First-principles data

* Al4P3As [Amm2]: PET-OMAD-S (machine-learned potential) Debye temperature (elastic) 463.5 K
* ordered Sc0.5In0.5N [R-3m]: DFT-LDA Debye temperature (elastic) 608.2 K
* ordered LiIn0.5Ga0.5O2 [P2/m]: DFT (PBEsol) Debye temperature (elastic) 521.6 K
* Ga2In4Sb3As3 [Cm]: PET-OMAD-S (machine-learned potential) Debye temperature (elastic) 219.8 K
* InSc2YN4 [I-4m2]: DFT (PBE) Debye temperature (elastic) 639.5 K
* NbW2TiO8 [Pmmm]: DFT (PBE) Debye temperature (elastic) 550.8 K
* Ga3PAsSb [Imm2]: PET-MAD-S 1.6+D3(BJ) (machine-learned potential) Debye temperature (elastic) 322.4 K
* ordered InP0.5As0.5 [Pmn21]: DFT (PBEsol) Debye temperature (elastic) 260.3 K
* ordered In0.8Ga0.2P [I-4m2]: DFT (PBE) Debye temperature (elastic) 310.0 K, directionally averaged hole effective mass (harmonic mean) 0.114 m_e
* ordered KPbP0.5Sb0.5 [P3m1]: DFT (PBE) Debye temperature (elastic) 148.7 K
* Al5PAs2Sb2 [Imm2]: SevenNet-l3i5 (machine-learned potential) Debye temperature (elastic) 306.4 K
* Ru2NbTi [P4/mmm]: DFT (PBE) Debye temperature (elastic) 403.0 K
* alpha-Cr: DFT (PBEsol) Debye temperature (elastic) 609.8 K; vs experiment: Debye temperature = 630 K (compiled low-temperature limit)
* InBPAs [Pm]: MACE-MPA-0 (machine-learned potential) Debye temperature (elastic) 266.3 K
* SnZnO3 [C2/m]: r2SCAN meta-GGA Debye temperature (elastic) 411.5 K
* In5P2AsN2 [Cm]: PET-OMAD-S (machine-learned potential) Debye temperature (elastic) 294.2 K
* ordered Si0.5Ge0.5 [P63/mmc]: PET-OMat-S (machine-learned potential) Debye temperature (elastic) 226.5 K
* wurtzite AlP [P63mc]: DFT (PBE) Debye temperature (elastic) 535.5 K; vs experiment: AlP (F-43m): Debye temperature = 687 K (300 K)
* ordered AlP0.25As0.25Sb0.5 [P3m1]: DFT (PBEsol) Debye temperature (elastic) 332.7 K
* ordered Hf0.5Zr0.5N [P4/mmm]: r2SCAN meta-GGA Debye temperature (elastic) 580.4 K
* Co [Fm-3m]: DFT (PBE) Debye temperature (elastic) 502.0 K; vs experiment: Debye temperature = 410 K (cubic)
* cubic perovskite KNiF3 [Pm-3m]: DFT (PBE) Debye temperature (elastic) 442.1 K; vs experiment: Debye temperature = 478 K (perovskite, 298 K, from elastic constants, Hill average of measured single-crystal constants, ultrasonic pulse)
* MnRh [Pm-3m]: DFT (PBEsol) Debye temperature (elastic) 436.5 K
* L12 Pt3Ni: rev-vdW-DF2 Debye temperature (elastic) 297.5 K
* In3AlP2Sb2 [Amm2]: PET-MAD-S 1.6 (machine-learned potential) Debye temperature (elastic) 249.6 K
* wurtzite GaN [P63mc]: DFT-LDA Debye temperature (elastic) 627.1 K; vs experiment: Debye temperature = 600 K (wurtzite)
* La2Si3N4O3 [P-421m]: r2SCAN meta-GGA Debye temperature (elastic) 597.3 K
* ZnGeN2 [R-3m]: DFT (PBE) Debye temperature (elastic) 534.4 K
* GaScYN3 [P3m1]: DFT (PBE) Debye temperature (elastic) 492.9 K
* AlGa2As2Sb [P3m1]: r2SCAN meta-GGA Debye temperature (elastic) 328.7 K
* In3Ga2Sb4As [Imm2]: PET-OMat-S (machine-learned potential) Debye temperature (elastic) 208.7 K
* ordered Hf0.375Ti0.625N [P4/mmm]: SevenNet-l3i5 (machine-learned potential) Debye temperature (elastic) 590.7 K